{"compound": "VNaCs2Cl6", "space_group": "Fm-3m, cubic", "method": "GGA-PBEsol", "volume per atom [A^3/atom]": 27, "experiment": "volume 27.72 Å³/atom (296 K, diffraction)"}
{"compound": "titanium nitride", "method": "r²SCAN", "DOS within ~0.4 eV of E_F [states/eV per atom]": 0.407, "free-carrier plasma energy averaged over all directions [eV]": 7.869, "direction-averaged ρλ [10⁻¹⁶ Ω m²]": 5.987, "experiment": "plasma energy 7 eV"}
{"compound": "Pt2Si", "space_group": "I4/mmm", "system": "+3% biaxial strain in the (001) plane", "method": "PET-MAD-S 1.6 (machine-learned potential)", "remark": "doubtful", "E_strained − E_unstrained [meV atom⁻¹]": 18.56, "average in-plane normal stress (+ tensile, − compressive) [GPa]": 7.280}
{"compound": "CuRh", "space_group": "P3m1, trigonal", "method": "GGA-PBEsol", "ΔH_f [eV per atom]": 0.1}
{"compound": "AuCu2In", "space_group": "P3m1", "system": "on the lattice of AuAg2In", "method": "GGA-PBEsol", "remark": "doubtful", "average Fermi velocity [10⁵ m/s]": 9.325}
{"compound": "AlInPAs", "space_group": "P3m1, trigonal", "system": "(0001)-plane biaxial strain: +0.75%", "method": "GGA-PBEsol", "isotropic shear modulus μ (Hill approximation) [GPa]": 34.13, "VRH-averaged elastic modulus E [GPa]": 87.36, "stiffness matrix element C11 [GPa]": 115.0, "stiffness matrix element C12 [GPa]": 46.24, "stiffness matrix element C13 [GPa]": 34.12}
{"compound": "wurtzite cadmium selenide", "space_group": "P6_3mc, hexagonal", "method": "PET-MAD-S 1.6+D3(BJ) (machine-learned potential)", "average κ_L at 300 K [W/(m K)]": 6.675, "lattice thermal conductivity κ_⊥ (normal to c) at 300 K [W/(m K)]": 6.398, "κ_L along the c axis at 300 K [W/(m K)]": 7.230, "isotopically pure lattice thermal conductivity κ_pure at 300 K, averaged over x, y and z [W/(m K)]": 6.846, "experiment": "thermal conductivity 6.2 W/(m K) (wurtzite, single crystal), thermal conductivity 6.2 W/(m K) (hexagonal, point group 6mm, single crystal, in the basal plane, 293 K), thermal conductivity 6.9 W/(m K) (hexagonal, single crystal, along c)"}
{"compound": "Pb", "space_group": "I41/amd", "method": "r²SCAN", "volume per atom [A^3/atom]": 32, "experiment": "Pb (Fm-3m): volume 30.33 Å³/atom (diffraction)"}
{"compound": "HgSrO2", "space_group": "R-3m, rhombohedral", "system": "(0001)-plane biaxial strain: +1.5%", "method": "r²SCAN", "unit-cell parameter a [Å]": 3.898, "c-axis length [Å]": 19.03, "theoretical density [g/cc]": 6.372, "average nearest-neighbour interatomic distance [Å]": 2.124, "shortest Sr–neighbor distance in the first coordination shell [Å]": 2.544, "longest center-to-vertex distance in the Sr coordination polyhedron [Å]": 2.544}
{"compound": "Al4As3P", "space_group": "P-43m, cubic", "method": "r²SCAN", "ΔH_f [eV per atom]": -0.7}
{"compound": "CuLaSi", "space_group": "P6_3/mmc, hexagonal", "method": "LDA", "remark": "doubtful", "DOS within ~0.2 eV of E_F [states/eV per atom]": 0.468}
{"compound": "sodium chloride", "method": "GGA-PBE", "theoretical electronic band gap [eV]": 5.0, "experiment": "band gap 8.8 eV (single crystal, approximate, from Wannier-Mott exciton series limit)"}
{"compound": "AlIn2NP2", "space_group": "Imm2, orthorhombic", "method": "revPBE+D3(BJ)", "volume per atom [A^3/atom]": 19}
{"compound": "rock-salt yttrium nitride", "space_group": "Fm-3m, cubic", "method": "PET-OMAD-S (machine-learned potential)", "bulk modulus B [GPa]": 157}
{"compound": "Al2RhIr", "space_group": "P3m1, trigonal", "method": "GGA-PBEsol", "bulk modulus B [GPa]": 177}
{"compound": "Al2Zr4CN", "space_group": "P-3m1, trigonal", "method": "r²SCAN", "volume per atom [A^3/atom]": 17}